* rhombohedral ordered Hf0.8Ti0.2N (R-3m), Va_N× (site 2 of 3), 30-atom cell: DFT-PBE mean outward NN displacement Δr around the defect 0.035 Å, maximum host-atom displacement 0.051 Å
* hexagonal Ru5Pt3 (P-6m2): DFT (LDA) DOS near E_F (about ±0.4 eV) 1.056 states/eV per atom
* rhombohedral ZrTaC2 (R-3m), Zr_Ta×, 28-atom cell, from the pure elements: DFT-PBEsol defect formation enthalpy ΔH_f -0.3 eV
* tetragonal ordered Cs0.5Rb0.5(100) slab (P4/mmm), 10.4 Å film: DFT-PBE γ_surf 0.1 J/m^2
* TiTaAl4 (Imma), Si substituting for Al (site 2 of 4), 1 in 16: DFT-PBE cell length a 3.939 Å, length of lattice vector b 3.968 Å, c-axis lattice parameter 24.52 Å, mean distance between the dopant and its 12 nearest neighbours 2.798 Å, volume change per atom -0.663 %
* Ti4CN3 (Cmmm), neutral Ti vacancy (next to 1 C and 5 N), 32-atom cell, from the pure elements: DFT-PBEsol defect formation enthalpy ΔH_f 4.6 eV
* tetragonal Ti2CO2 (I-4m2), As_C, 1 in 5: PBE+D3(BJ) cell length a 3.307 Å, c-axis lattice parameter 11.61 Å, mean distance between the dopant and its 4 nearest neighbours 2.592 Å, volume change per atom 1.115 %
* wurtzite InSb (P63mc): DFT-PBE cell length a 4.680 Å, c-axis lattice parameter 7.700 Å, mass per unit volume 5.379 g/cm3, average nearest-neighbour interatomic distance 2.871 Å, shortest interatomic distance d_min 2.871 Å [expt.: InSb (P63mc): a = 4.571, c = 7.522 Å (nanostructure, X-ray diffraction); InSb (zincblende, F-43m): density = 5780 kg/m³ (298 K)]
* rhombohedral InTe (R3m), two-dimensional (2D) nanosheet, 2 layers: r2SCAN+D3(BJ) electron band mass 0.32 m0
* PbSiGe2 (R3m), (11-20) surface, 4.2 Å film: DFT-PBE IP 4.6 eV
* monoclinic Hg3Bi2S2Cl8 (C2/m): SCAN electron band mass 1.47 m0
* orthorhombic WSSe (Imm2), two-dimensional (2D) nanosheet, 2 layers: MACE-MPA-0+D3(BJ) (machine-learned potential) cleavage energy 0.5 J/m^2
* monoclinic CuZr2 (C2/m): SevenNet-l3i5 (machine-learned potential) (remark: doubtful: it relaxed to a cell whose proportions differ from the given one's by over 8%) ΔH_f -0.1 eV atom⁻¹ [expt.: CuZr2 (I4/mmm): formation enthalpy = -32.85 kJ/mol (high-temperature calorimetry)]
* anti-Ruddlesden-Popper Sr4Sb2O (I4/mmm): PBE+D4 hole conductivity effective mass (directional harmonic mean) 0.249 m0
* hexagonal NbWAlC (P-6m2): DFT-PBE cell length a 3.073 Å, c-axis lattice parameter 13.69 Å
* α-CaH2(010) slab, 5.3 Å film: DFT-PBEsol IP 4.3 eV
* Mg2CdZn2O5 (R3m), neutral Cd-on-Mg antisite (site 2 of 2), 30-atom cell, from the pure elements: DFT (LDA) (remark: doubtful: it includes the strain energy of another functional's geometry) defect formation enthalpy ΔH_f 3.2 eV
* monoclinic In4P2AsSb (Cm): PET-OMat-S (machine-learned potential) atomic volume 30 Å³/atom
* monoclinic InAlO3 (C2/m): DFT-PBE cell length a 13.03 Å, length of lattice vector b 3.198 Å, c-axis lattice parameter 5.979 Å, mass per unit volume 5.160 g/cm3, average nearest-neighbour interatomic distance 1.860 Å, β (conventional cell) 101.2 °
* normal spinel MgIn2S4: DFT-PBE direction-averaged optical dielectric constant 6.239
* AlCl3, Cd_Al in a sheet, 1 in 8: DFT (LDA) net spin magnetization integrated over the cell 1 Bohr magnetons, maximum site-projected spin moment 0.078 Bohr magnetons
* thortveitite-type In2Si2O7, Va_O× (site 1 of 3), 33-atom cell: DFT-PBE computed width of the largest electronic gap close to E_F 2.340 eV, computed HOMO-LUMO gap 2.340 eV
* NbW3Te3SSe4, two-dimensional (2D) nanosheet: DFT (r2SCAN) ΔH_f -0.5 eV atom⁻¹
* monoclinic InGa2Al3N6 (Cm): DFT-PBE cell length a 11.88 Å, length of lattice vector b 3.223 Å, c-axis lattice parameter 7.670 Å